{"formula": "La2PbS4", "sg": "I-42d", "case": "+3% uniaxial strain along [110]", "xc": "vdW-DF", "calculated band gap E_g [eV]": 2.15}
{"formula": "cubic HfO2", "sg": "Fm-3m", "xc": "GW (G0W0 from LDA)", "calculated band gap E_g [eV]": 5.63, "measured": "HfO2 (phase not stated): band gap = 5.5 eV (approximate)"}
{"formula": "NbTaTl2O6", "sg": "P4/mmm", "case": "+1% uniaxial deformation along [110]", "xc": "LDA", "remark": "doubtful: the gap is so narrow that the bands may be crossed or inverted", "calculated band gap E_g [eV]": 0.06}
{"formula": "CuLaOS", "sg": "P4/nmm", "xc": "AM05", "calculated band gap E_g [eV]": 1.68, "measured": "band gap = 3.1 eV (ZrCuSiAs type, direct)"}
{"formula": "cubic ZrO2", "sg": "Fm-3m", "xc": "LAK", "calculated band gap E_g [eV]": 3.90, "measured": "band gap = 5.8 eV (cubic fluorite, indirect)"}
{"formula": "TiIn2MgS6", "sg": "R3", "xc": "AM05", "calculated band gap E_g [eV]": 0.93}
{"formula": "GaLaO3", "sg": "Imma", "case": "+1.5% uniaxial deformation along [001]", "xc": "HSE06", "calculated band gap E_g [eV]": 4.80, "measured": "unstrained GaLaO3 (orthorhombic perovskite, Pnma): band gap = 4.4 eV"}
{"formula": "WZ InAs", "xc": "HSE06", "calculated band gap E_g [eV]": 0.51, "measured": "InAs (wurtzite, P63mc): band gap = 0.44 eV (nanostructure, 300 K, polarized photocurrent spectroscopy)"}
{"formula": "ZnPbS2", "sg": "I4/mcm", "xc": "PBE", "calculated band gap E_g [eV]": 0.00}
{"formula": "Ba2SrTi3O9", "sg": "Amm2", "xc": "RPBE", "calculated band gap E_g [eV]": 2.09}
{"formula": "Ga4PAsSb2", "sg": "P3m1", "case": "cell parameters taken from In4PAsSb2", "xc": "PBE", "calculated band gap E_g [eV]": 0.00}
{"formula": "BiSbTe3", "sg": "Cm", "xc": "PBEsol+D3(BJ)", "calculated band gap E_g [eV]": 0.00}
{"formula": "HfSSe", "sg": "P3m1", "xc": "B3PW91", "calculated band gap E_g [eV]": 1.74}
{"formula": "MoW2Ta2N5", "sg": "C2", "case": "at 2 GPa", "xc": "PBEsol", "calculated band gap E_g [eV]": 0.00}
{"formula": "rocksalt PbSe", "case": "(110) biaxial strain, ε = +1.6%", "xc": "LDA", "calculated band gap E_g [eV]": 0.00, "measured": "unstrained PbSe (Fm-3m): band gap = 0.27 eV (powder, diffuse reflectance)"}
{"formula": "ZnNi4Zr", "sg": "F-43m", "case": "-1.6% uniaxial deformation along [001]", "xc": "LDA", "calculated band gap E_g [eV]": 0.00}
{"formula": "GaScYN3", "sg": "Cm", "xc": "SCAN", "calculated band gap E_g [eV]": 1.21}
{"formula": "Ba3GeO4", "sg": "Pm-3m", "xc": "HSE06@PBE", "remark": "doubtful: differences from other cells or methods may come from unequal k-meshes, smearings or other settings", "calculated band gap E_g [eV]": 2.32}
{"formula": "high-temperature clinoenstatite (MgSiO3)", "case": "-2% uniaxial deformation along [010]", "xc": "PBEsol", "calculated band gap E_g [eV]": 4.58, "measured": "unstrained MgSiO3 (enstatite, Pbca): band gap = 8.8 eV (300 K, normal-incidence specular reflectance)"}
{"formula": "Zr2SnBaO6", "sg": "Pmm2", "xc": "HSE06@PBE", "calculated band gap E_g [eV]": 4.19}
{"formula": "cuprite Cu2O", "case": "(001) biaxial strain, ε = +0.8%", "xc": "GW (G0W0 from PBE)", "calculated band gap E_g [eV]": 1.16, "measured": "unstrained Cu2O (Pn-3m): band gap = 2.17 eV (0 K)"}
{"formula": "Sn3HfS8", "case": "ultrathin sheet, +1% in-plane biaxial strain", "xc": "HSE06@PBE", "calculated band gap E_g [eV]": 1.84}
{"formula": "TaSi5C6", "sg": "P3m1", "xc": "PBEsol", "calculated band gap E_g [eV]": 0.00}
{"formula": "Ga2InScO6", "sg": "P3m1", "xc": "r2SCAN0", "calculated band gap E_g [eV]": 4.77}
{"formula": "Mo2Se2TeS", "case": "ultrathin sheet", "xc": "RPBE", "calculated band gap E_g [eV]": 0.00}
{"formula": "YSc4N5", "sg": "C2/m", "case": "+1% biaxial strain in the (001) plane", "xc": "mBJ", "calculated band gap E_g [eV]": 0.97}
{"formula": "SnO", "sg": "Pmn2_1", "xc": "GW (G0W0 from PBE)", "calculated band gap E_g [eV]": 2.19, "measured": "SnO (P4/nmm): band gap = 0.7 eV"}
{"formula": "PtGe2Se3", "sg": "Immm", "xc": "HSE06", "calculated band gap E_g [eV]": 0.00}
{"formula": "Hg4CdMgO6", "sg": "P3m1", "xc": "B3LYP", "remark": "doubtful: the k-mesh, or the interpolation on it, may be too coarse", "calculated band gap E_g [eV]": 0.50}
{"formula": "BiCuAsCl", "sg": "R3m", "case": "at 1 GPa", "xc": "RPBE", "calculated band gap E_g [eV]": 0.50}
{"formula": "NbOCl3", "sg": "P4_2/mnm", "case": "(001) biaxial strain, ε = -2.4%", "xc": "rev-vdW-DF2", "calculated band gap E_g [eV]": 2.33}
{"formula": "InAgSeS", "sg": "I2_12_12_1", "xc": "WC", "calculated band gap E_g [eV]": 0.00}